{"formula": "AuCu3-type lanthanum tristannide", "expt.": "Debye temperature = 205 K (calorimetric, experimental value quoted from Bucher et al.)", "xc": "rev-vdW-DF2", "longitudinal wave speed c_L in a polycrystal [km/s]": 3.429, "isotropic aggregate V_S [km/s]": 1.810, "elastic-constant Debye temperature T_D [K]": 196.2}
{"formula": "GeCSn14", "sg": "F-43m", "xc": "PET-MAD-S 1.6 (machine-learned potential)", "longitudinal wave speed c_L in a polycrystal [km/s]": 3.504, "isotropic aggregate V_S [km/s]": 1.848, "elastic-constant Debye temperature T_D [K]": 194.5}
{"formula": "L12 yttrium trialuminide", "xc": "PET-MAD-S 1.6 (machine-learned potential)", "longitudinal wave speed c_L in a polycrystal [km/s]": 6.360, "isotropic aggregate V_S [km/s]": 4.018, "elastic-constant Debye temperature T_D [K]": 491.6}
{"formula": "Ga3Al3Sb5P", "sg": "Cm, No. 8", "xc": "PET-OMAD-S (machine-learned potential)", "longitudinal wave speed c_L in a polycrystal [km/s]": 4.385, "isotropic aggregate V_S [km/s]": 2.455, "elastic-constant Debye temperature T_D [K]": 270.5}
{"formula": "hawleyite (cadmium sulfide)", "expt.": "CdS (P63mc): longitudinal speed of sound = 4.5 km/s (300 K), transverse speed of sound = 1.79 km/s; CdS (hexagonal, P63mc): Debye temperature = 215 K", "xc": "GGA-PBEsol", "longitudinal wave speed c_L in a polycrystal [km/s]": 4.188, "isotropic aggregate V_S [km/s]": 1.904, "elastic-constant Debye temperature T_D [K]": 219.0}
{"formula": "carbon", "sg": "Fd-3m, No. 227", "expt.": "longitudinal speed of sound = 18000 m/s, or 18 km/s (diamond), transverse speed of sound = 12.8 km/s (diamond), Debye temperature = 2230 K (compiled low-temperature limit)", "xc": "GGA-PBEsol", "longitudinal wave speed c_L in a polycrystal [km/s]": 18.03, "isotropic aggregate V_S [km/s]": 12.19, "elastic-constant Debye temperature T_D [K]": 2226}
{"formula": "ordered KAl0.5In0.5Te2", "sg": "I-42m, No. 121", "xc": "GGA-PBEsol", "longitudinal wave speed c_L in a polycrystal [km/s]": 2.800, "isotropic aggregate V_S [km/s]": 1.626, "elastic-constant Debye temperature T_D [K]": 169.0}
{"formula": "Sn5SiGe6", "sg": "P31m, No. 157", "xc": "GGA-PBEsol", "longitudinal wave speed c_L in a polycrystal [km/s]": 4.327, "isotropic aggregate V_S [km/s]": 2.495, "elastic-constant Debye temperature T_D [K]": 274.4}
{"formula": "ordered In0.4Al0.6As0.6P0.4", "sg": "Imm2, No. 44", "xc": "MACE-MPA-0 (machine-learned potential)", "longitudinal wave speed c_L in a polycrystal [km/s]": 5.398, "isotropic aggregate V_S [km/s]": 2.834, "elastic-constant Debye temperature T_D [K]": 325.6}
{"formula": "cubic indium nitride", "expt.": "InN (P63mc): Debye temperature = 660 K (298 K)", "xc": "r2SCAN meta-GGA", "longitudinal wave speed c_L in a polycrystal [km/s]": 5.575, "isotropic aggregate V_S [km/s]": 2.828, "elastic-constant Debye temperature T_D [K]": 377.6}
{"formula": "zinc-blende mercury selenide", "expt.": "Debye temperature = 151 K (from elastic constants, 10 MHz pulse-echo elastic constants)", "xc": "GGA-PBE", "remark": "doubtful", "longitudinal wave speed c_L in a polycrystal [km/s]": 2.778, "isotropic aggregate V_S [km/s]": 1.254, "elastic-constant Debye temperature T_D [K]": 134.5}
{"formula": "cubic aluminum phosphide", "expt.": "Debye temperature = 687 K (300 K)", "xc": "CHGNet 0.3.0 (machine-learned potential)", "longitudinal wave speed c_L in a polycrystal [km/s]": 6.708, "isotropic aggregate V_S [km/s]": 1.785, "elastic-constant Debye temperature T_D [K]": 220.1}
{"formula": "ordered In0.25Ga0.5Al0.25Sb0.25As0.75", "sg": "Cm, No. 8", "xc": "SevenNet-l3i5 (machine-learned potential)", "longitudinal wave speed c_L in a polycrystal [km/s]": 4.170, "isotropic aggregate V_S [km/s]": 2.234, "elastic-constant Debye temperature T_D [K]": 249.1}
{"formula": "ordered In0.4Ga0.6P0.4As0.6", "sg": "Cm, No. 8", "xc": "PET-OMat-S (machine-learned potential)", "longitudinal wave speed c_L in a polycrystal [km/s]": 4.647, "isotropic aggregate V_S [km/s]": 2.675, "elastic-constant Debye temperature T_D [K]": 303.5}
{"formula": "beta-silicon carbide", "expt.": "longitudinal speed of sound = 11.2 km/s (cubic), Debye temperature = 1200 K (3C, 300 K); SiC (phase not stated): transverse speed of sound = 7700 m/s (ceramic, hot-pressed)", "xc": "GGA-PBE", "longitudinal wave speed c_L in a polycrystal [km/s]": 12.06, "isotropic aggregate V_S [km/s]": 7.668, "elastic-constant Debye temperature T_D [K]": 1147}
{"formula": "zinc-blende cadmium oxide", "expt.": "CdO (NaCl structure, Fm-3m): Debye temperature = 255 K (diffraction, divalent-ion scattering factors, X-ray Debye-Waller factors)", "xc": "GGA-PBE", "remark": "doubtful", "longitudinal wave speed c_L in a polycrystal [km/s]": 4.290, "isotropic aggregate V_S [km/s]": 1.677, "elastic-constant Debye temperature T_D [K]": 220.5}
{"formula": "Cu6Br5Cl", "sg": "P31m, No. 157", "xc": "GFN1-xTB (tight binding)", "longitudinal wave speed c_L in a polycrystal [km/s]": 3.781, "isotropic aggregate V_S [km/s]": 1.576, "elastic-constant Debye temperature T_D [K]": 184.3}
{"formula": "sodium hydride", "sg": "Fm-3m, No. 225", "xc": "r2SCAN+D3(BJ)", "longitudinal wave speed c_L in a polycrystal [km/s]": 6.218, "isotropic aggregate V_S [km/s]": 3.974, "elastic-constant Debye temperature T_D [K]": 547.8}
{"formula": "ordered AlAs0.25P0.75", "sg": "P-43m, No. 215", "xc": "DFT-LDA", "longitudinal wave speed c_L in a polycrystal [km/s]": 7.243, "isotropic aggregate V_S [km/s]": 4.063, "elastic-constant Debye temperature T_D [K]": 489.9}
{"formula": "indium phosphide", "expt.": "longitudinal speed of sound = 5.13 km/s, transverse speed of sound = 3.1 km/s, Debye temperature = 321 K", "xc": "PET-MAD-S 1.6+D3(BJ) (machine-learned potential)", "longitudinal wave speed c_L in a polycrystal [km/s]": 4.718, "isotropic aggregate V_S [km/s]": 2.499, "elastic-constant Debye temperature T_D [K]": 283.0}
{"formula": "Sn3SiGe2", "sg": "Imm2", "xc": "PET-OMAD-S (machine-learned potential)", "longitudinal wave speed c_L in a polycrystal [km/s]": 3.917, "isotropic aggregate V_S [km/s]": 2.022, "elastic-constant Debye temperature T_D [K]": 222.3}
{"formula": "B8As3PSb4", "sg": "I-4m2, No. 119", "xc": "MACE-MPA-0 (machine-learned potential)", "longitudinal wave speed c_L in a polycrystal [km/s]": 6.120, "isotropic aggregate V_S [km/s]": 3.141, "elastic-constant Debye temperature T_D [K]": 417.9}
{"formula": "SnSiGe4C6", "sg": "Cm", "xc": "PET-OMAD-S (machine-learned potential)", "longitudinal wave speed c_L in a polycrystal [km/s]": 7.740, "isotropic aggregate V_S [km/s]": 4.734, "elastic-constant Debye temperature T_D [K]": 674.5}
{"formula": "Ga7As3PSb3", "sg": "P1, No. 1", "xc": "PET-OMAD-S (machine-learned potential)", "longitudinal wave speed c_L in a polycrystal [km/s]": 4.420, "isotropic aggregate V_S [km/s]": 2.544, "elastic-constant Debye temperature T_D [K]": 289.4}